{"compound": "Sr2TiRuO6", "space_group": "P4/mbm", "system": "+2% biaxial strain in the (001) plane", "method": "PBEsol", "net magnetic moment [μB/atom]": 0.17}
{"compound": "ZnNi3O4", "space_group": "R-3m", "system": "-1% biaxial strain in the (0001) plane", "method": "PBEsol", "net magnetic moment [μB/atom]": 0.00}
{"compound": "Sc3CoSi2Ge", "space_group": "Pnma", "method": "PBE", "net magnetic moment [μB/atom]": 0.00}
{"compound": "FeGeSi", "space_group": "Ima2", "system": "spins alternating (100) planes", "method": "PBE", "net magnetic moment [μB/atom]": 0.00}
{"compound": "ordered CuCoAs0.5Sb0.5", "space_group": "P4mm", "system": "+1.5% uniaxial strain along [110]", "method": "PBE", "net magnetic moment [μB/atom]": 0.10}
{"compound": "ZrNi3", "space_group": "Pm-3m", "system": "on the lattice of TiNi3", "method": "r2SCAN+rVV10", "net magnetic moment [μB/atom]": 0.00}
{"compound": "CoNiBr4", "system": "sheet, +2.25% biaxial strain in its plane", "method": "LDA+U", "net magnetic moment [μB/atom]": 0.83}
{"compound": "Li2MnV3O8", "space_group": "R-3m", "system": "at 2 GPa", "method": "LAK", "net magnetic moment [μB/atom]": 0.57}
{"compound": "MnS", "space_group": "P63/mmc", "system": "on the lattice of MnSe", "method": "PW91", "net magnetic moment [μB/atom]": 2.22}
{"compound": "CoNi3", "space_group": "P63/mmc", "experiment": "CoNi3 (Fm-3m): saturation moment per atom 0.9 μB (extrapolated to 0 K and infinite field, magnetic induction)", "method": "LDA", "net magnetic moment [μB/atom]": 0.91}
{"compound": "Fe2NiSi", "space_group": "F-43m", "experiment": "saturation moment per atom 1.025 μB (inverse Heusler, Hg2CuTi type, SQUID magnetometry)", "method": "PBE", "net magnetic moment [μB/atom]": 1.13}
{"compound": "CoAl", "space_group": "R-3m", "method": "PBE", "net magnetic moment [μB/atom]": 0.33}